{"formula": "Ag3Cu3Sn2", "sg": "#6", "case": "under biaxial strain of +1% in the (001) plane", "xc": "DFT (PBE)", "length of lattice vector a [Å]": 4.991, "unit cell dimension b [Å]": 4.564, "c-axis length [Å]": 6.044, "mass per unit volume [g/cm^3]": 9.067, "⟨dNN⟩ [Å]": 2.739, "minimum first-shell distance around Cu [Å]": 2.632}
{"formula": "gamma-molybdenum monocarbide", "case": "P = 12 GPa", "xc": "DFT (PBE)", "DOS within ~0.2 eV of EF [states/eV per atom]": 0.209, "mean Fermi velocity ⟨vF⟩ [10⁵ m/s]": 5.698, "direction-averaged Drude plasma frequency [eV]": 4.302, "basal-plane Drude plasma energy ħω_p [eV]": 4.458, "Drude plasma energy ħω_p along the c axis [eV]": 3.972, "direction-averaged resistivity scaling figure of merit (ρ0λ) [10⁻¹⁶ Ω m²]": 16.13}
{"formula": "CaPbSn2O6", "sg": "Amm2", "xc": "HSE06@PBE", "calculated minimum direct band gap [eV]": 3.623}
{"formula": "ordered Hf0.5Ti0.5O2", "sg": "#5", "case": "under biaxial strain of +1% in the (001) plane", "xc": "PET-OMat-S (machine-learned potential)", "cell volume per atom [Å^3/atom]": 13.1}
{"formula": "PbSnTe2", "sg": "#51", "xc": "DFT (PBEsol)", "remark": "doubtful", "DOS within ~0.2 eV of EF [states/eV per atom]": 0.118}
{"formula": "Sc2GaN3", "sg": "P-3m1", "case": "on the lattice of Sc2AlN3", "xc": "DFT (PBE)", "me* [m0]": 0.39}
{"formula": "Sr2NbRuO6", "sg": "#87", "xc": "DFT (r2SCAN)", "mass per unit volume [g/cm^3]": 6.131, "⟨dNN⟩ [Å]": 2.119, "length of lattice vector a [Å]": 5.609, "c-axis length [Å]": 8.009, "average nearest-neighbor distance at the 6-coordinate Nb site [Å]": 1.980}
{"formula": "24R-SiC", "sg": "R3m", "case": "+0.8% biaxial strain in the (10-10) plane", "experiment": "unstrained SiC (24-layer polytype, R3m): volume = 10.37 Å³/atom (diffraction)", "xc": "PET-MAD-S 1.6 (machine-learned potential)", "cell volume per atom [Å^3/atom]": 10.5}
{"formula": "YBi2", "sg": "Cmce", "case": "+3.6% shear strain between [001] and [100]", "xc": "DFT (PBEsol)", "DOS within ~0.4 eV of EF [states/eV per atom]": 0.431, "elastic strain energy [meV/atom]": 0.811, "shearing stress (τ) [GPa]": 0.106}
{"formula": "ordered AlP0.5As0.5", "sg": "#6", "xc": "PET-OMat-S (machine-learned potential)", "K0 [GPa]": 74}
{"formula": "Pt2Mo-type VNi2", "sg": "#71", "case": "under biaxial strain of -1.5% in the (100) plane", "experiment": "unstrained VNi2 (Immm): volume = 11.57 Å³/atom (diffraction)", "xc": "DFT (r2SCAN)", "cell volume per atom [Å^3/atom]": 11.0}
{"formula": "scandia", "sg": "#167", "xc": "RPBE", "remark": "doubtful", "hole effective mass (harmonic mean over directions) [m0]": 1.579}
{"formula": "In4NPAs2", "sg": "#1", "case": "Cm ordering, 54% unlike pairs", "xc": "r2SCAN+D3(BJ)-ATM", "remark": "doubtful: it includes the strain energy of another functional's geometry", "total energy with respect to the Cm configuration with 46% unlike-atom pairs [meV/atom]": -19.43}
{"formula": "CoAgRu2", "sg": "#191", "xc": "DFT (PBE)", "cell volume per atom [Å^3/atom]": 16.9}
{"formula": "InGaAlAs3", "sg": "#156", "case": "under biaxial strain of -3% in the (0001) plane", "xc": "MACE-MPA-0 (machine-learned potential)", "cell volume per atom [Å^3/atom]": 24.5}
{"formula": "NbWMo2S8", "sg": "#25", "case": "P = 6 GPa", "xc": "PBE+D3(BJ)", "longest S–neighbour distance in the first coordination sphere [Å]": 2.420, "dilatation ΔV/V [%]": -7.757}
{"formula": "HfNbSe4", "sg": "#10", "case": "P = 1 GPa", "xc": "PBE+D3(BJ)", "DOS within ~0.2 eV of EF [states/eV per atom]": 0.421}
{"formula": "lithium bismuthate", "sg": "#12", "xc": "DFT (PBEsol)", "mass per unit volume [g/cm^3]": 6.436, "⟨dNN⟩ [Å]": 2.106, "length of lattice vector a [Å]": 5.325, "unit cell dimension b [Å]": 10.09, "c-axis length [Å]": 5.222, "β (conventional cell) [°]": 104.0}
{"formula": "lead metavanadate", "sg": "#62", "case": "+2.4% [001]/[010] shear strain", "xc": "PET-OMat-S (machine-learned potential)", "elastic strain energy [meV/atom]": 1.001, "shearing stress (τ) [GPa]": 1.016}
{"formula": "PtNiSi2", "sg": "P4mm", "xc": "rev-vdW-DF2", "cell volume per atom [Å^3/atom]": 13.4}
{"formula": "arsenic(III) sulfide", "sg": "#12", "case": "at the lattice parameters of As2Se3", "xc": "SevenNet-l3i5+D3(BJ) (machine-learned potential)", "remark": "without LO-TO splitting", "top zone-centre optical mode [cm⁻¹]": 338}
{"formula": "SnGeSe4", "sg": "P-3m1", "case": "-2.4% uniaxial strain along [0001]", "xc": "r2SCAN+D3(BJ)", "length of lattice vector a [Å]": 3.721, "c-axis length [Å]": 12.05, "mass per unit volume [g/cm^3]": 5.830, "⟨dNN⟩ [Å]": 2.638, "minimum first-shell distance around Sn [Å]": 2.682, "longest Sn–neighbour distance in the first coordination sphere [Å]": 2.682}
{"formula": "rhenium ditelluride", "case": "isolated sheet, at the lattice parameters of WTe2", "xc": "revPBE", "DOS within ~0.2 eV of EF [states/eV per atom]": 0.846, "spin polarization near EF [%]": 60.52, "largest on-site spin moment [Bohr magnetons]": 0.694}
{"formula": "Si3Ge2Sn", "sg": "Imm2", "case": "-0.8% uniaxial strain along [100]", "xc": "DFT (PBEsol)", "elastic strain energy [meV/atom]": 0.616, "uniaxial stress (tension positive) [GPa]": -1.019}